harmonic phonons (r2SCAN+U, with PBEsol+U's Born charges) predicts that Ca2FeMo3O12 (C2/c, No. 15) has a lowest ω_opt(Γ) (r2SCAN+U, < 0 if imaginary) of 77 1/cm, an average phonon frequency (r2SCAN+U) of 373 1/cm, a vibrational zero-point energy at the r2SCAN+U level of 69.3 meV atom⁻¹, a maximum phonon frequency (r2SCAN+U) of 914 1/cm, an average Fe force constant from r2SCAN with a Hubbard U correction of 72 N/m and an average vibrational frequency of Fe atoms (r2SCAN+U) of 132 1/cm. Boltzmann equation in r2SCAN+rVV10 gives HgIn2Te4 (P-42c, No. 112) (temperature: 300) a directionally averaged lattice thermal conductivity κL at 300 K from the r2SCAN phonon BTE of 1.38 W/(m K), a lattice thermal conductivity along the least conductive direction at 300 K (BTE, r2SCAN) of 1.31 W/(m K), a lattice thermal conductivity anisotropy ratio κ_max/κ_min at 300 K (BTE, r2SCAN) of 1.08, an average frequency-normalised phonon linewidth at 300 K (Boltzmann transport, r2SCAN) of 1.62 % and a ratio of coherence conductivity κc to total lattice thermal conductivity κL at 300 K (BTE with the r2SCAN functional) of 5.83 %. DFT (r2SCAN) gives the (210) surface plane of orthorhombic platinum monogermanide a surface energy per unit area of 1.07 J m-2. DFT (r2SCAN) gives Mo7N6 (R-3m, No. 166) a shear modulus G of 189 GPa and a Young's modulus of 482 GPa. DFT (r2SCAN) predicts that the (100) surface plane of Mo4SiO8 (F-43m, No. 216) has a surface energy per unit area of 0.70 J m-2. DFT (r2SCAN) predicts that the (001) surface plane of Cu2CdGeSeS3 (Cm, No. 8) has a surface energy per unit area of 0.36 J m-2. r2SCAN+rVV10 gives beryllium telluride (P63mc, No. 186) a density ρ of 5.07 g/cc, an E_hull (compound itself excluded from the hull) of -459 meV atom⁻¹ and an atomisation energy per atom of 3.65 eV per atom. Experimentally, BeTe (F-43m) has a cohesive energy of 661 kJ/mol, or 3.43 eV per atom (heats of formation). Experimentally, BeTe (zincblende, F-43m) has a density of 5.09 g/cm³ (calculated (X-ray) density). phonons at Γ and the response to a field (r2SCAN+rVV10) predicts that ordered Mg0.2Cd0.8Se (I-4, No. 82) has a total (electronic + ionic) dielectric constant passed to AMSET of 9.0 and an effective POP energy of 26 meV. DFT (r2SCAN) gives tungsten trioxide (P21/c, No. 14) a V/N of 13.5 Å³/atom. In the lab, WO3 (P4/nmm) shows a volume of 13.83 Å³/atom (diffraction). DFT (r2SCAN) gives the (110) surface plane of Ta5VRe4 (P4/mmm, No. 123) a vacuum work function of 4.70 eV. r2SCAN+rVV10 predicts that ZnSiAs2 (P-42c) has a heat of formation of -0.24 eV per atom. In the lab, ZnSiAs2 (I-42d) shows a formation enthalpy of -92.9 kJ/mol, or -0.241 eV/atom. r2SCAN+rVV10 gives K2Te2 (Pbam) a bulk elastic modulus of 19 GPa.